{"formula": "Y₄Al₄O₁₁", "sg": "Pm", "xc": "r2SCAN meta-GGA", "formation energy [eV atom⁻¹]": -3.46}
{"formula": "Cs₃RbMn₂Cl₉", "sg": "P3̄m1", "xc": "r2SCAN+U+rVV10", "Cl 3p orbital occupancy per atom": 5.7, "EF-referenced center of mass of the occupied Cl 3p partial DOS [eV]": -2.23}
{"formula": "Ba2Y3Sn4", "sg": "P21/c", "case": "119Sn Mössbauer spectrum", "xc": "r2SCAN meta-GGA", "⟨δ⟩ relative to CaSnO₃ or SnO₂ [mm/s]": 1.88}
{"formula": "AgGa₄Al", "sg": "C2/c", "xc": "r2SCAN meta-GGA", "Ag 4d orbital occupancy per atom": 9.7, "EF-referenced center of mass of the occupied Ag 4d partial DOS [eV]": -5.44, "Ga 4s orbital occupancy per atom": 1.2, "EF-referenced center of mass of the occupied Ga 4s partial DOS [eV]": -5.84, "Ga 4p orbital occupancy per atom": 2.0, "EF-referenced center of mass of the occupied Ga 4p partial DOS [eV]": -4.08}
{"formula": "Zr₂MoO₄(PO₄)₂", "sg": "Pbcn", "xc": "r2SCAN meta-GGA", "mean net atomic charge of Zr from Bader analysis [e]": 2.81, "mean net atomic charge of Mo from Bader analysis [e]": 2.80, "mean net atomic charge of P from Bader analysis [e]": 3.92, "mean net atomic charge of O from Bader analysis [e]": -1.36}
{"formula": "Cs4MnAs2S8", "sg": "P-1", "experiment": "volume 32.19 Å³/atom (293 K, diffraction)", "xc": "r2SCAN+rVV10", "volume per atom [Å3/atom]": 30.8}
{"formula": "Co2SbBr8", "sg": "C2/m", "xc": "r2SCAN+U+rVV10", "dNN(Co–Br) [Å]": 2.32, "dNN(Sb–Br) [Å]": 2.72}
{"formula": "Rb₃Nb(O₂)₄", "sg": "I4̄2m", "xc": "r2SCAN meta-GGA", "E above hull [meV atom⁻¹]": 79, "cohesive energy Ec [eV atom⁻¹]": 4.14, "density [g/cm^3]": 3.95}
{"formula": "LaGaAl", "sg": "C2/m", "xc": "r2SCAN meta-GGA", "theoretical bandgap energy [eV]": 0.00}
{"formula": "Ti₄WIr₃", "sg": "I4/mmm", "xc": "r2SCAN meta-GGA", "absorptive part of the interband relative permittivity at 0.5 eV": 36, "absorptive part of the interband relative permittivity at 0.75 eV": 23, "absorptive part of the interband relative permittivity at 1 eV": 24, "absorptive part of the interband relative permittivity at 1.25 eV": 25, "absorptive part of the interband relative permittivity at 1.5 eV": 32, "absorptive part of the interband relative permittivity at 2 eV": 48}
{"formula": "Ni(N₂H₄)₃(NO₃)₂", "sg": "P3̄c1", "xc": "r2SCAN+rVV10", "conduction-band density-of-states effective mass [m_0]": 9.3, "Nc at 300 K [cm⁻³]": 7.1e+20, "energy of the next same-spin conduction band above the lowest conduction band [eV]": 0.00, "effective hole mass [m_0]": 50, "valence band DOS mass [m_0]": 27, "effective density of states at the valence band edge at 300 K [cm⁻³]": 3.5e+21}
{"formula": "CaSnSb", "sg": "Cmcm", "xc": "r2SCAN+rVV10", "Vzz at the Ca nucleus [×10²¹ V/m²]": 1.33, "asymmetry parameter η of the Ca EFG tensor": 0.22, "magnitude of CQ(Ca) [MHz]": 1.31, "frequency of the uppermost Ca NQR line [MHz]": 0.280, "Vzz at the Sn nucleus [×10²¹ V/m²]": -6.86, "asymmetry parameter η of the Sn EFG tensor": 0.68}
{"formula": "Sr₄AgZn₃", "sg": "Pmm2", "xc": "r2SCAN meta-GGA", "elastic modulus c44 [GPa]": 13.0, "elastic modulus c55 [GPa]": 14.5, "elastic modulus c66 [GPa]": 10.9}
{"formula": "DyHBr₂", "sg": "R3m", "xc": "r2SCAN+rVV10", "conduction-band density-of-states effective mass [m_0]": 4.5, "Nc at 300 K [cm⁻³]": 2.4e+20, "splitting between the lowest and second-lowest conduction bands [eV]": 0.11, "effective hole mass [m_0]": 1.3, "valence band DOS mass [m_0]": 1.5, "effective density of states at the valence band edge at 300 K [cm⁻³]": 4.8e+19}
{"formula": "Sr2CuZn7", "sg": "P-4m2", "xc": "r2SCAN meta-GGA", "bulk modulus [GPa]": 57}
{"formula": "SrBi₃O₄Cl₃", "sg": "I4mm", "xc": "r2SCAN+rVV10", "me* [m_0]": 0.38}